DFT results

| Formula | Symmetry | System | Theory | Average volume per atom [Å3/atom] | observed |
|---|---|---|---|---|---|
| LaCuOSe | #129 | -1.6% biaxial strain in the (001) plane | GGA-PBEsol | 17 | unstrained LaCuOSe (P4/nmm): volume 18.19 Å³/atom (diffraction) |
| HfTi₂TaSi₄ | #47 | - | PET-OMAD-S (machine-learned potential) | 15 | - |
| LiNbO3-type LiTaO₃ | - | - | PET-MAD-S 1.6 (machine-learned potential) | 10 | volume 10.57 Å³/atom (293 K, diffraction) |
| TaNbTiN₃ | #187 | +2% uniaxial strain along [11-20] | revTPSS | 10 | - |
| In5PAs4 | I-4 | - | SevenNet-0 (machine-learned potential) | 29 | - |
| GaAlO₃ | #221 | - | r²SCAN | 10 | - |
| Cd₃In | #139 | at 8 GPa | optB88-vdW | 21 | - |
| HfZrS₄ | #119 | - | rev-vdW-DF2 | 23 | - |